Computed values

Sn2Co3 (R-3m), (0001) in-plane biaxial strain of +4.5%; DFT-PBEsol; atomic volume: 16 Å³ per atom
Co11Ru (Pmm2), (001) in-plane biaxial strain of -2%; DFT-r2SCAN; net magnetic moment μ: 1.6 μB/atom
Pb3CdCs4Br12 (Im-3m), (001) biaxial strain, ε_∥ = +2.4%, ε_⊥ = 0; DFT-PBEsol; hole effective mass m_h* harmonically averaged over directions: 0.310 m0; total energy per atom referenced to zero strain: 7.250 meV atom⁻¹; average in-plane normal stress (+ tensile, − compressive): 1.234 GPa
TaNbC2 (C2/m), on the lattice of TaWC2; DFT-PBEsol; N(E) within ~0.4 eV of E_F: 0.325 states/eV per atom
cubic rubidium germanium bromide; DFT-PBEsol (remark: doubtful); atomic volume: 32 Å³ per atom; vs measured: RbGeBr3 (Pna21): volume = 34.80 Å³/atom (diffraction)
fcc cobalt; DFT-PBEsol; atomic volume: 10 Å³ per atom; vs measured: volume = 11.13 Å³/atom (diffraction)
B2 LuIr (Pm-3m), +1% biaxial strain in the (001) plane; DFT-PBEsol; atomic volume: 18 Å³ per atom; vs measured: unstrained LuIr (Pm-3m): volume = 18.50 Å³/atom (diffraction)
SnSiO4 (F-43m), at 2 GPa; DFT-PBEsol; atomic volume: 22 Å³ per atom
Ti2CaSrO6 (I-42m); TPSS; enthalpy of formation: -3.2 eV per atom
manganese thiogallate, free-standing 2D crystal, +2.25% in-plane biaxial strain; PW91; N(E) within ~0.2 eV of E_F: 0.272 states/eV per atom; spin polarisation near the Fermi level: 17.64 %; largest atomic spin magnetic moment: 3.944 Bohr magnetons
Pt6GaPb (P4/mmm); r2SCAN+rVV10; N(E) within ~0.2 eV of E_F: 0.479 states/eV per atom
tungsten phosphide (P-6m2); DFT-PBE; enthalpy of formation: -0.4 eV per atom
BiAgO2 (P4mm), under 4.5 GPa pressure; DFT-HSE06; calculated band gap: 0.7 eV
ZnMg3O4 (Cmmm), (001) in-plane biaxial strain of +1.2%; DFT-PBE; lowest zone-center optical phonon frequency (negative if imaginary): 137.7 1/cm; average high-frequency dielectric constant: 3.718
ZrTaBa2O6 (P4/mmm), under 7.5 GPa pressure; CHGNet 0.3.0 (machine-learned potential); atomic volume: 14 Å³ per atom
Sn7Ir5 (I4mm), under uniaxial strain of -1.5% in the [001] direction; MACE-MPA-0 (machine-learned potential); atomic volume: 20 Å³ per atom
Zn5Co7B3 (Pmma); DFT-PBE; unit-cell edge length a: 10.63 angstrom; unit cell dimension b: 2.691 angstrom; lattice parameter c: 10.96 angstrom
zinc-blende indium(III) phosphide (F-43m), under uniaxial strain of -0.5% in the [110] direction; PBE0; calculated band gap: 2.0 eV; vs measured: unstrained InP (sphalerite, F-43m): band gap = 1.3 eV
Bi3ZrEu3Sb2 (P6_3/mcm); PBE+U; net magnetic moment μ: 0.8 μB/atom
SnGe6C (P3m1), +1% uniaxial strain along [0001]; GFN1-xTB (tight binding); N(E) within ~0.2 eV of E_F: 0.164 states/eV per atom; total energy per atom referenced to zero strain: 0.622 meV atom⁻¹; axial stress under uniaxial loading (tensile positive): 1.031 GPa
GaInAl2O6 (P-6m2); DFT-r2SCAN (remark: doubtful: it includes the strain energy of another functional's geometry); enthalpy of formation: -2.3 eV per atom
anti-Ruddlesden–Popper Bi2Ca4O; DFT-PBE; lowest zone-center optical phonon frequency (negative if imaginary): 33.78 1/cm
ScB3N4 (Imm2), lattice fixed to that of AlB3N4; r2SCAN+rVV10; N(E) within ~0.2 eV of E_F: 0.142 states/eV per atom
Cu3FeZr2 (R-3m); DFT-PBEsol (remark: doubtful); atomic volume: 14 Å³ per atom